Relaxed structures from a DFT study of Ca on C's site in C (Fd-3m)

They can include metastable forms, forms that only their symmetry keeps from distorting, and reference structures, such as a clean host or a free molecule. Many lattices were held, and may come from another functional.

A supercell with the defect (63 C and 1 Ca atoms, charge +2, net moment 2 μB), relaxed in r2SCAN:
64
Lattice="0 0 7.1222 0 -7.1222 0 7.1222 0 0" pbc="T T T"
Ca 0.077 -6.678 0.445
C 4.005 -6.678 0.445
C 0.454 -3.116 0.445
C 3.996 -3.116 0.445
C 5.761 -1.391 0.4
C 2.246 -1.35 0.438
C 2.246 -4.883 0.452
C 5.761 -4.842 0.49
C 3.121 -5.786 1.336
C 1.338 -3.992 1.342
C 3.137 -2.239 1.334
C 6.685 -2.23 1.321
C 4.902 -0.428 1.318
C 4.861 -3.969 1.353
C 1.54 -0.621 1.51
C 6.466 -5.469 1.653
C 2.246 -6.671 2.239
C 3.991 -4.885 2.237
C 2.234 -3.113 2.228
C 5.783 -3.094 2.234
C 0.457 -1.347 2.237
C 4.021 -1.33 2.22
C 5.761 -6.633 2.281
C 0.454 -4.825 2.297
C 1.338 -5.78 3.131
C 3.113 -4.002 3.12
C 1.342 -2.242 3.131
C 4.897 -2.219 3.108
C 3.137 -0.444 3.128
C 6.685 -0.432 3.119
C 4.861 -5.77 3.153
C 6.678 -3.96 3.163
C 0.454 -6.678 4.006
C 3.996 -6.678 4.006
C 2.234 -4.894 4.009
C 5.783 -4.888 4.029
C 0.451 -3.116 4.006
C 4.008 -3.116 4.006
C 2.234 -1.339 4.003
C 5.783 -1.345 3.983
C 6.678 -2.273 4.849
C 3.137 -5.789 4.884
C 6.685 -5.801 4.892
C 1.342 -3.991 4.881
C 4.897 -4.014 4.904
C 3.113 -2.23 4.892
C 1.338 -0.452 4.881
C 4.861 -0.463 4.858
C 5.761 -6.722 5.731
C 0.454 -1.407 5.715
C 2.246 -6.684 5.772
C 0.457 -4.886 5.775
C 4.021 -4.902 5.792
C 2.234 -3.12 5.784
C 5.783 -3.139 5.778
C 3.991 -1.347 5.775
C 6.466 -0.764 6.359
C 1.54 -5.612 6.502
C 4.902 -5.804 6.694
C 3.137 -3.994 6.678
C 6.685 -4.003 6.691
C 4.861 -2.264 6.659
C 1.338 -2.241 6.67
C 3.121 -0.447 6.676

A supercell with the defect (63 C and 1 Ca atoms, charge +2, net moment 2 μB), relaxed in r2SCAN:
64
Lattice="0 0 7.1222 0 -7.1222 0 7.1222 0 0" pbc="T T T"
Ca 0.473 -6.778 0.343
C 4.001 -6.674 0.448
C 2.26 -4.853 0.446
C 0.441 -3.114 0.448
C 4.003 -3.119 0.446
C 5.735 -1.373 0.434
C 5.76 -4.871 0.453
C 2.256 -1.362 0.466
C 3.12 -5.784 1.338
C 1.33 -3.995 1.336
C 4.87 -3.98 1.341
C 3.138 -2.251 1.344
C 6.677 -2.225 1.33
C 4.883 -0.44 1.333
C 6.462 -5.569 1.553
C 1.592 -0.676 1.615
C 0.44 -4.873 2.249
C 3.999 -4.89 2.232
C 2.227 -3.124 2.233
C 5.781 -3.106 2.228
C 4.013 -1.339 2.232
C 2.26 -6.676 2.269
C 5.76 -6.669 2.251
C 0.454 -1.359 2.263
C 1.33 -5.786 3.127
C 4.87 -5.781 3.142
C 3.111 -4.004 3.118
C 6.668 -3.983 3.139
C 1.334 -2.251 3.148
C 4.892 -2.224 3.114
C 6.676 -0.438 3.124
C 3.141 -0.446 3.151
C 0.441 -6.674 4.008
C 4.003 -6.676 4.003
C 2.227 -4.889 3.998
C 5.781 -4.894 4.016
C 0.443 -3.12 4.002
C 4.001 -3.115 4.007
C 2.224 -1.338 4.023
C 5.775 -1.341 3.991
C 3.138 -5.778 4.871
C 6.677 -5.792 4.897
C 1.334 -3.974 4.871
C 4.892 -4.008 4.898
C 6.661 -2.257 4.865
C 3.104 -2.221 4.901
C 1.319 -0.433 4.897
C 4.853 -0.45 4.862
C 5.735 -6.688 5.749
C 2.256 -6.656 5.76
C 0.454 -4.859 5.763
C 4.013 -4.89 5.783
C 2.224 -3.099 5.784
C 5.775 -3.131 5.781
C 0.416 -1.371 5.751
C 3.983 -1.341 5.781
C 1.593 -5.507 6.445
C 6.359 -0.722 6.4
C 4.883 -5.789 6.682
C 3.141 -3.971 6.676
C 6.676 -3.998 6.684
C 4.853 -2.26 6.672
C 1.319 -2.225 6.689
C 3.115 -0.434 6.688

A supercell with the defect (215 C and 1 Ca atoms, charge +2, net moment 2 μB), relaxed in r2SCAN:
216
Lattice="0 0 10.6834 0 -10.6834 0 10.6834 0 0" pbc="T T T"
Ca 0.436 -10.266 0.417
C 4.019 -10.237 0.446
C 7.557 -10.239 0.444
C 5.788 -8.454 0.445
C 2.269 -8.415 0.435
C 0.447 -6.666 0.445
C 4.027 -6.657 0.445
C 7.551 -6.66 0.444
C 2.23 -4.896 0.445
C 5.787 -4.897 0.444
C 9.345 -4.897 0.445
C 0.445 -3.127 0.444
C 4.025 -3.134 0.444
C 7.547 -3.137 0.444
C 9.303 -1.38 0.429
C 5.787 -1.339 0.445
C 9.312 -8.419 0.457
C 2.266 -1.373 0.459
C 3.133 -9.351 1.332
C 6.671 -9.345 1.338
C 1.333 -7.552 1.331
C 4.901 -7.562 1.336
C 8.417 -7.526 1.345
C 3.122 -5.783 1.336
C 6.67 -5.779 1.337
C 10.236 -5.78 1.339
C 1.339 -4.013 1.339
C 4.905 -4.014 1.337
C 8.454 -4.01 1.335
C 3.159 -2.268 1.346
C 6.674 -2.23 1.335
C 10.244 -2.239 1.328
C 4.905 -0.448 1.339
C 8.444 -0.441 1.328
C 9.99 -9.093 1.59
C 1.598 -0.697 1.599
C 5.788 -10.238 2.229
C 4.011 -8.455 2.228
C 7.548 -8.448 2.235
C 2.229 -6.673 2.228
C 5.785 -6.673 2.229
C 9.339 -6.656 2.236
C 0.446 -4.896 2.229
C 4.012 -4.899 2.229
C 7.565 -4.894 2.229
C 2.237 -3.137 2.236
C 5.791 -3.12 2.229
C 9.347 -3.118 2.226
C 4.029 -1.345 2.236
C 7.566 -1.338 2.227
C 2.27 -10.248 2.268
C 9.312 -10.226 2.264
C 0.437 -8.418 2.265
C 0.46 -1.373 2.265
C 1.333 -9.352 3.131
C 4.901 -9.347 3.121
C 3.117 -7.567 3.116
C 6.668 -7.56 3.123
C 1.337 -5.783 3.12
C 4.897 -5.787 3.118
C 8.452 -5.777 3.123
C 3.124 -4.016 3.123
C 6.678 -4.006 3.118
C 10.239 -4.009 3.119
C 4.908 -2.233 3.123
C 8.459 -2.225 3.115
C 6.675 -0.446 3.12
C 10.245 -0.439 3.13
C 8.417 -9.338 3.157
C 10.23 -7.525 3.158
C 1.347 -2.268 3.158
C 3.162 -0.454 3.16
C 0.447 -10.238 4.017
C 4.027 -10.238 4.026
C 7.55 -10.239 4.023
C 2.229 -8.455 4.01
C 5.785 -8.454 4.01
C 9.339 -8.447 4.027
C 0.447 -6.659 4.024
C 4.008 -6.676 4.007
C 7.565 -6.673 4.01
C 2.23 -4.9 4.01
C 5.788 -4.897 4.008
C 9.345 -4.894 4.009
C 0.446 -3.134 4.024
C 4.011 -3.12 4.01
C 7.568 -3.117 4.006
C 2.238 -1.346 4.028
C 5.791 -1.339 4.01
C 9.347 -1.337 4.008
C 3.122 -9.347 4.9
C 6.67 -9.346 4.904
C 10.236 -9.344 4.903
C 1.337 -7.563 4.9
C 4.897 -7.565 4.896
C 8.452 -7.56 4.906
C 3.119 -5.787 4.896
C 6.676 -5.785 4.898
C 10.237 -5.779 4.904
C 1.338 -4.014 4.905
C 4.899 -4.008 4.898
C 8.456 -4.006 4.895
C 3.124 -2.233 4.907
C 6.678 -2.228 4.895
C 10.238 -2.23 4.899
C 1.34 -0.448 4.904
C 4.906 -0.447 4.905
C 8.454 -0.446 4.899
C 2.23 -10.238 5.787
C 5.787 -10.238 5.786
C 9.345 -10.238 5.786
C 0.446 -8.454 5.787
C 4.012 -8.454 5.784
C 7.565 -8.454 5.789
C 2.23 -6.673 5.783
C 5.788 -6.675 5.786
C 9.345 -6.674 5.789
C 0.446 -4.897 5.786
C 4.009 -4.897 5.786
C 7.566 -4.897 5.786
C 2.23 -3.12 5.79
C 5.787 -3.118 5.786
C 9.345 -3.121 5.782
C 0.446 -1.339 5.786
C 4.011 -1.339 5.79
C 7.564 -1.339 5.782
C 1.339 -9.344 6.67
C 4.905 -9.346 6.669
C 8.454 -9.348 6.673
C 3.124 -7.56 6.667
C 6.678 -7.565 6.677
C 10.239 -7.563 6.674
C 1.338 -5.778 6.669
C 4.899 -5.785 6.675
C 8.456 -5.788 6.677
C 3.119 -4.006 6.677
C 6.675 -4.009 6.674
C 10.237 -4.016 6.667
C 1.336 -2.23 6.674
C 4.896 -2.228 6.677
C 8.45 -2.234 6.665
C 3.12 -0.445 6.674
C 6.668 -0.447 6.667
C 10.235 -0.449 6.669
C 4.025 -10.239 7.549
C 7.547 -10.239 7.546
C 2.237 -8.447 7.546
C 0.446 -6.659 7.549
C 0.446 -3.136 7.547
C 9.336 -1.348 7.542
C 0.445 -10.239 7.556
C 5.791 -8.454 7.563
C 9.347 -8.456 7.565
C 4.011 -6.673 7.563
C 7.568 -6.677 7.566
C 2.23 -4.893 7.563
C 5.787 -4.897 7.565
C 9.345 -4.901 7.562
C 4.007 -3.117 7.566
C 7.563 -3.121 7.562
C 2.228 -1.337 7.565
C 5.783 -1.339 7.562
C 10.244 -9.355 8.444
C 3.159 -9.337 8.415
C 1.347 -7.525 8.415
C 8.45 -4.018 8.449
C 10.227 -2.272 8.411
C 6.666 -2.234 8.449
C 8.411 -0.456 8.41
C 1.329 -0.44 8.444
C 6.674 -9.348 8.453
C 4.908 -7.56 8.45
C 8.459 -7.568 8.458
C 3.124 -5.776 8.45
C 6.678 -5.788 8.455
C 10.238 -5.784 8.453
C 1.336 -4.009 8.453
C 4.896 -4.006 8.455
C 3.116 -2.225 8.458
C 4.9 -0.446 8.453
C 9.303 -10.254 9.303
C 2.266 -10.224 9.31
C 5.787 -10.238 9.344
C 7.566 -8.456 9.345
C 0.46 -8.418 9.31
C 4.029 -8.447 9.337
C 2.238 -6.655 9.337
C 5.791 -6.673 9.344
C 9.347 -6.675 9.346
C 0.446 -4.897 9.344
C 4.011 -4.893 9.344
C 7.564 -4.901 9.343
C 2.228 -3.118 9.346
C 5.783 -3.121 9.344
C 9.336 -3.141 9.335
C 0.428 -1.379 9.304
C 4.009 -1.337 9.346
C 7.543 -1.348 9.335
C 1.598 -9.084 9.987
C 9.959 -0.72 9.963
C 8.444 -9.354 10.242
C 4.905 -9.344 10.235
C 6.675 -7.563 10.237
C 10.245 -7.553 10.244
C 3.162 -7.523 10.229
C 1.34 -5.779 10.235
C 4.906 -5.778 10.236
C 8.454 -5.784 10.237
C 3.12 -4.009 10.238
C 6.668 -4.016 10.236
C 10.235 -4.014 10.234
C 8.411 -2.273 10.227
C 1.329 -2.239 10.243
C 4.9 -2.23 10.237
C 3.131 -0.439 10.244
C 6.67 -0.449 10.234

A supercell with the defect (63 C and 1 Ca atoms, charge +2, net moment 2 μB), relaxed in HSE06:
64
Lattice="0 0 7.0868 0 -7.0868 0 7.0868 0 0" pbc="T T T"
Ca 0.48 -6.75 0.335
C 3.989 -6.642 0.444
C 2.257 -4.829 0.445
C 5.738 -4.848 0.446
C 0.445 -3.099 0.444
C 3.99 -3.104 0.443
C 5.712 -1.368 0.433
C 2.252 -1.356 0.46
C 3.111 -5.756 1.33
C 1.33 -3.976 1.328
C 4.853 -3.962 1.333
C 3.129 -2.241 1.336
C 6.65 -2.215 1.323
C 4.866 -0.439 1.325
C 6.437 -5.542 1.543
C 1.594 -0.676 1.608
C 5.738 -6.639 2.238
C 3.987 -4.867 2.219
C 0.447 -4.849 2.236
C 2.223 -3.108 2.22
C 5.759 -3.093 2.215
C 3.999 -1.333 2.219
C 2.257 -6.641 2.257
C 0.456 -1.354 2.251
C 1.33 -5.757 3.11
C 4.853 -5.753 3.124
C 3.103 -3.985 3.101
C 6.642 -3.964 3.121
C 1.334 -2.24 3.13
C 4.874 -2.214 3.097
C 3.131 -0.445 3.133
C 6.649 -0.437 3.107
C 0.445 -6.642 3.986
C 3.99 -6.643 3.981
C 2.223 -4.865 3.977
C 5.759 -4.87 3.993
C 0.447 -3.105 3.98
C 3.988 -3.1 3.986
C 2.219 -1.331 4
C 5.753 -1.335 3.97
C 3.129 -5.75 4.845
C 1.334 -3.955 4.845
C 6.634 -2.247 4.839
C 4.836 -0.449 4.836
C 6.65 -5.763 4.871
C 4.874 -3.988 4.872
C 3.096 -2.211 4.875
C 1.32 -0.432 4.871
C 5.712 -6.653 5.717
C 2.252 -6.626 5.729
C 0.456 -4.835 5.732
C 0.422 -1.365 5.72
C 3.999 -4.867 5.752
C 2.219 -3.085 5.754
C 5.753 -3.116 5.75
C 3.971 -1.335 5.751
C 1.594 -5.478 6.41
C 6.33 -0.722 6.363
C 4.866 -5.76 6.647
C 3.131 -3.952 6.64
C 6.649 -3.979 6.648
C 4.836 -2.249 6.636
C 1.32 -2.214 6.653
C 3.106 -0.433 6.652

A supercell with the defect (63 C and 1 Ca atoms, charge +2, net moment 2 μB), relaxed in PBEsol:
64
Lattice="0 0 7.1099 0 -7.1099 0 7.1099 0 0" pbc="T T T"
Ca 0.462 -7.033 0.427
C 4.001 -6.653 0.442
C 2.237 -4.863 0.447
C 5.769 -4.867 0.434
C 0.448 -3.106 0.441
C 4.003 -3.12 0.44
C 5.724 -1.352 0.399
C 2.28 -1.356 0.481
C 3.127 -5.766 1.338
C 1.336 -3.987 1.333
C 4.878 -3.972 1.334
C 3.149 -2.252 1.349
C 6.686 -2.205 1.313
C 4.886 -0.43 1.319
C 6.497 -5.576 1.502
C 1.664 -0.657 1.663
C 5.769 -6.651 2.229
C 0.455 -4.867 2.23
C 4.007 -4.876 2.223
C 2.236 -3.122 2.231
C 5.786 -3.091 2.212
C 4.025 -1.335 2.226
C 2.291 -6.641 2.284
C 0.49 -1.352 2.275
C 1.339 -5.767 3.124
C 4.873 -5.764 3.126
C 3.116 -3.997 3.114
C 6.665 -3.972 3.12
C 1.351 -2.254 3.149
C 4.896 -2.217 3.102
C 6.679 -0.43 3.113
C 3.157 -0.45 3.155
C 0.447 -6.653 3.998
C 4.001 -6.655 3.997
C 2.227 -4.877 4.001
C 5.776 -4.876 3.992
C 0.449 -3.12 3.995
C 4.002 -3.106 3.997
C 2.232 -1.337 4.02
C 5.773 -1.335 3.974
C 6.65 -2.252 4.849
C 4.844 -0.45 4.842
C 3.125 -5.766 4.874
C 6.661 -5.766 4.872
C 1.336 -3.974 4.874
C 4.885 -3.997 4.883
C 3.104 -2.218 4.894
C 1.321 -0.432 4.883
C 5.714 -6.641 5.708
C 0.408 -1.356 5.719
C 2.232 -6.65 5.767
C 0.442 -4.863 5.762
C 3.998 -4.877 5.772
C 2.22 -3.094 5.779
C 5.768 -3.122 5.763
C 3.979 -1.337 5.767
C 6.336 -0.657 6.335
C 1.508 -5.562 6.491
C 4.85 -2.254 6.648
C 4.875 -5.767 6.659
C 3.125 -3.974 6.663
C 6.666 -3.987 6.663
C 1.319 -2.211 6.68
C 3.115 -0.432 6.678
